{"formula": "ordered Mg0.375Hg0.625S", "sg": "R3m, no. 160", "xc": "r²SCAN", "density [g/cm³]": 5.585, "mean distance to the nearest neighbour [Å]": 2.501, "lattice constant a [Å]": 4.130, "lattice constant c [Å]": 80.43, "mean distance from the Hg site to its 4 nearest neighbours [Å]": 2.559}
{"formula": "C2HgN2O2", "sg": "C2/m", "xc": "HSE06+D3", "density [g/cm³]": 4.360, "mean distance to the nearest neighbour [Å]": 1.348, "lattice constant a [Å]": 10.56, "lattice constant b [Å]": 3.578, "lattice constant c [Å]": 5.790, "β of the conventional cell [°]": 97.59}
{"formula": "SmInTe2", "sg": "R-3m, no. 166", "xc": "GGA-PBEsol", "density [g/cm³]": 6.650, "mean distance to the nearest neighbour [Å]": 3.173, "lattice constant a [Å]": 4.414, "lattice constant c [Å]": 23.10, "mean distance from the In site to its 6 nearest neighbours [Å]": 3.237}
{"formula": "Ru2Ir2Co", "sg": "R3m, no. 160", "xc": "GGA-PBEsol", "density [g/cm³]": 16.28, "mean distance to the nearest neighbour [Å]": 2.599, "lattice constant a [Å]": 2.664, "lattice constant c [Å]": 32.14, "mean distance from the Ir site to its 12 nearest neighbours [Å]": 2.672}
{"formula": "FePtNi3", "sg": "Imm2", "xc": "GGA-PBEsol", "density [g/cm³]": 12.20, "mean distance to the nearest neighbour [Å]": 2.452, "lattice constant a [Å]": 2.584, "lattice constant b [Å]": 3.512, "lattice constant c [Å]": 12.80, "mean distance from the Pt site to its 12 nearest neighbours [Å]": 2.584}
{"formula": "NdS3", "sg": "Cmcm, no. 63", "xc": "rev-vdW-DF2", "density [g/cm³]": 4.889, "mean distance to the nearest neighbour [Å]": 2.715, "lattice constant a [Å]": 3.751, "lattice constant b [Å]": 23.22, "lattice constant c [Å]": 3.751, "mean distance from the S site to its first shell of neighbours [Å]": 2.769}
{"formula": "FeCo4AgGa2", "sg": "P4/mmm, no. 123", "xc": "GGA-PBEsol", "density [g/cm³]": 9.456, "mean distance to the nearest neighbour [Å]": 2.454, "lattice constant a [Å]": 3.968, "lattice constant c [Å]": 6.011, "mean distance from the Co site to its 14 nearest neighbours [Å]": 2.654}
{"formula": "MnCr6Al5", "sg": "Cmmm", "xc": "GGA-PBEsol", "remark": "doubtful", "density [g/cm³]": 5.296, "mean distance to the nearest neighbour [Å]": 2.549, "lattice constant a [Å]": 4.202, "lattice constant b [Å]": 12.62, "lattice constant c [Å]": 5.937, "mean distance from the Cr site to its 14 nearest neighbours [Å]": 2.744}
{"formula": "Mo2SbTe3", "sg": "P-3m1, no. 164", "xc": "r2SCAN+rVV10", "density [g/cm³]": 7.979, "mean distance to the nearest neighbour [Å]": 2.784, "lattice constant a [Å]": 3.404, "lattice constant c [Å]": 28.89, "mean distance from the Mo site to its 6 nearest neighbours [Å]": 2.777}
{"formula": "Zn2HgO3", "sg": "C2/m, no. 12", "xc": "r²SCAN", "density [g/cm³]": 9.021, "mean distance to the nearest neighbour [Å]": 2.149, "lattice constant a [Å]": 16.05, "lattice constant b [Å]": 3.063, "lattice constant c [Å]": 6.000, "β of the conventional cell [°]": 108.8}
{"formula": "AlAsS4", "sg": "I-4, no. 82", "xc": "GGA-PBEsol", "density [g/cm³]": 2.731, "mean distance to the nearest neighbour [Å]": 2.203, "lattice constant a [Å]": 5.618, "lattice constant c [Å]": 8.868, "mean distance from the Al site to its 4 nearest neighbours [Å]": 2.268}
{"formula": "Ti2Pd7", "sg": "C2/m, no. 12", "xc": "GGA-PBEsol", "density [g/cm³]": 10.13, "mean distance to the nearest neighbour [Å]": 2.536, "lattice constant a [Å]": 4.814, "lattice constant b [Å]": 9.184, "lattice constant c [Å]": 6.677, "β of the conventional cell [°]": 111.0}
{"formula": "Sc2GeSe", "sg": "Fmmm, no. 69", "xc": "r²SCAN", "density [g/cm³]": 4.792, "mean distance to the nearest neighbour [Å]": 2.722, "lattice constant a [Å]": 7.783, "lattice constant b [Å]": 11.01, "lattice constant c [Å]": 15.62}
{"formula": "CuAsN2", "sg": "P1, no. 1", "xc": "r²SCAN", "density [g/cm³]": 5.855, "mean distance to the nearest neighbour [Å]": 1.834, "lattice constant a [Å]": 5.434, "lattice constant b [Å]": 5.612, "lattice constant c [Å]": 6.543}
{"formula": "K3Tl2AuO2Te", "sg": "P-4m2, no. 115", "xc": "HSE", "density [g/cm³]": 5.480, "mean distance to the nearest neighbour [Å]": 2.556, "lattice constant a [Å]": 5.399, "lattice constant c [Å]": 9.175, "mean distance from the Tl site to its 2 nearest neighbours [Å]": 2.708}
{"formula": "FePt6Au", "sg": "P4/mmm, no. 123", "xc": "GGA-PBEsol", "density [g/cm³]": 19.85, "mean distance to the nearest neighbour [Å]": 2.712, "lattice constant a [Å]": 3.899, "lattice constant c [Å]": 7.831, "mean distance from the Au site to its 12 nearest neighbours [Å]": 2.806}
{"formula": "CdInBr3", "sg": "Pnma, no. 62", "experiment": "a = 9.447, b = 4.105 Å (on the paper's own axes)", "xc": "r²SCAN", "density [g/cm³]": 5.013, "mean distance to the nearest neighbour [Å]": 2.838, "lattice constant a [Å]": 9.681, "lattice constant b [Å]": 4.122, "lattice constant c [Å]": 15.50, "mean distance from the Cd site to its 6 nearest neighbours [Å]": 2.800}
{"formula": "V3NbCo2", "sg": "P4/mmm, no. 123", "xc": "GGA-PBEsol", "density [g/cm³]": 7.863, "mean distance to the nearest neighbour [Å]": 2.531, "lattice constant a [Å]": 2.998, "lattice constant c [Å]": 8.544, "mean distance from the Co site to its 14 nearest neighbours [Å]": 2.691}
{"formula": "As3N5", "sg": "C2/c, no. 15", "case": "at p = 20 GPa", "xc": "r²SCAN", "density [g/cm³]": 5.406, "mean distance to the nearest neighbour [Å]": 1.732, "shortest distance from As to its first shell of neighbours [Å]": 1.641, "longest distance from As to its first shell of neighbours [Å]": 1.900, "change in volume [%]": -25.85}
{"formula": "CsGdCdSe3", "sg": "Cmcm", "experiment": "density 5.621 g/cm³ (orthorhombic, 153 K, calculated from X-ray cell), a = 4.278, b = 15.832, c = 11.155 Å (153 K, diffraction, on the paper's own axes)", "xc": "GGA-PBEsol", "density [g/cm³]": 5.717, "mean distance to the nearest neighbour [Å]": 2.818, "lattice constant a [Å]": 4.254, "lattice constant b [Å]": 15.83, "lattice constant c [Å]": 11.04, "mean distance from the Gd site to its 6 nearest neighbours [Å]": 2.911}
{"formula": "TiPd", "sg": "P4/nmm, no. 129", "xc": "r²SCAN", "density [g/cm³]": 8.130, "mean distance to the nearest neighbour [Å]": 2.614, "lattice constant a [Å]": 3.230, "lattice constant c [Å]": 6.040, "mean distance from the Pd site to its 14 nearest neighbours [Å]": 2.919}
{"formula": "LaCrSi", "sg": "P4/nmm", "xc": "GGA-PBEsol", "density [g/cm³]": 5.899, "mean distance to the nearest neighbour [Å]": 2.663, "lattice constant a [Å]": 4.227, "lattice constant c [Å]": 6.899, "mean distance from the Cr site to its 4 nearest neighbours [Å]": 2.459}
{"formula": "NbMo5", "sg": "Cmmm, no. 65", "xc": "r²SCAN", "density [g/cm³]": 9.917, "mean distance to the nearest neighbour [Å]": 2.737, "lattice constant a [Å]": 4.492, "lattice constant b [Å]": 9.533, "lattice constant c [Å]": 4.479, "mean distance from the Nb site to its 8 nearest neighbours [Å]": 2.758}
{"formula": "Ti2Si2MoC5", "sg": "P3m1, no. 156", "case": "ordered P3m1 structure with 12% unlike-atom pairs", "xc": "r²SCAN", "density [g/cm³]": 4.279, "mean distance to the nearest neighbour [Å]": 1.943, "lattice constant a [Å]": 3.193, "lattice constant c [Å]": 27.06}
{"formula": "Cs2FeF6", "sg": "P-3m1", "case": "spins alternating (10-11) planes", "xc": "GGA-PBEsol", "density [g/cm³]": 4.484, "mean distance to the nearest neighbour [Å]": 2.118}
{"formula": "Sc2Ag2Cu2InGa", "sg": "P-4m2, no. 115", "xc": "r²SCAN", "density [g/cm³]": 7.592, "mean distance to the nearest neighbour [Å]": 2.773}
{"formula": "CdSr2MnO5", "sg": "Immm, no. 71", "xc": "r²SCAN", "remark": "not the ground state", "density [g/cm³]": 5.775, "mean distance to the nearest neighbour [Å]": 2.117, "lattice constant a [Å]": 3.685, "lattice constant b [Å]": 5.706, "lattice constant c [Å]": 11.56, "mean distance from the Mn site to its 6 nearest neighbours [Å]": 1.903}
{"formula": "Hf2Cr", "sg": "C2/m, no. 12", "xc": "GGA-PBEsol", "density [g/cm³]": 12.70, "mean distance to the nearest neighbour [Å]": 2.537, "lattice constant a [Å]": 9.780, "lattice constant b [Å]": 4.587, "lattice constant c [Å]": 5.735, "β of the conventional cell [°]": 123.8}
{"formula": "C25H23NSe", "sg": "C2, no. 5", "xc": "rVV10", "density [g/cm³]": 1.470, "mean distance to the nearest neighbour [Å]": 1.157, "lattice constant a [Å]": 17.96, "lattice constant b [Å]": 7.045, "lattice constant c [Å]": 17.22, "β of the conventional cell [°]": 120.3}
{"formula": "K2CuAuBr6", "sg": "I4/mmm", "xc": "r²SCAN", "density [g/cm³]": 4.420, "mean distance to the nearest neighbour [Å]": 2.696, "lattice constant a [Å]": 7.458, "lattice constant c [Å]": 11.05, "mean distance from the Br site to its first shell of neighbours [Å]": 2.573}
{"formula": "HfZr2Ga4", "sg": "Immm, no. 71", "xc": "GGA-PBEsol", "density [g/cm³]": 8.406, "mean distance to the nearest neighbour [Å]": 2.567, "lattice constant a [Å]": 3.749, "lattice constant b [Å]": 3.885, "lattice constant c [Å]": 17.35, "mean distance from the Zr site to its 7 nearest neighbours [Å]": 2.801}
{"formula": "delafossite GaCuO2", "experiment": "density 6.034 g/cm³ (X-ray), a = 2.977, c = 17.171 Å (delafossite)", "xc": "r²SCAN", "density [g/cm³]": 6.302, "mean distance to the nearest neighbour [Å]": 1.884, "lattice constant a [Å]": 2.966, "lattice constant c [Å]": 17.15, "mean distance from the Ga site to its 6 nearest neighbours [Å]": 1.987}